We ran GGA-PBEsol on TaPO5 (C2/c) (on the lattice of VPO5) and found that its calculated E_g (direct) is 4.004 eV.
When fluorite CaF2 (+1% uniaxial strain along [001], other dimensions held) is calculated with GW (G0W0 from PBE), the calculated E_g (direct) is 10.63 eV. As measured, unstrained CaF2 (Fm-3m) has a smallest direct gap of 12.1 eV (far-UV reflectance).
We ran PBE+D3(BJ) on WMoS4 (R3m) (-1.2% biaxial strain in the (0001) plane) and found that its calculated E_g (direct) is 1.710 eV. Measurements on unstrained Mo0.5W0.5S2 (alloy, P63/mmc) find a smallest direct gap of 1.86 eV (300 K, A exciton transition energy, exciton binding not added).
We ran HSE03 on Ba2ZrTiO6 (Fm-3m) (-2% biaxial strain in the (001) plane) and found that its calculated E_g (direct) is 3.681 eV.
We ran GGA-PBE on RbBr (Pm-3m) and found that its calculated E_g (direct) is 3.998 eV. In the lab, RbBr (Fm-3m) shows a band gap of 7.2 eV.
When HfZr3Se8 (P-4m2) is calculated with LDA, the calculated E_g (direct) is 0.201 eV.
We ran GGA-PBE on Mg2ZnO3 (P-3m1) (-0.5% uniaxial strain along [0001]) and found that its calculated E_g (direct) is 3.002 eV.
When LaSiGeTaO8 (I-4m2) (+1.5% biaxial strain in the (100) plane, other dimensions held) is calculated with HSE06@PBE, the calculated E_g (direct) is 4.978 eV.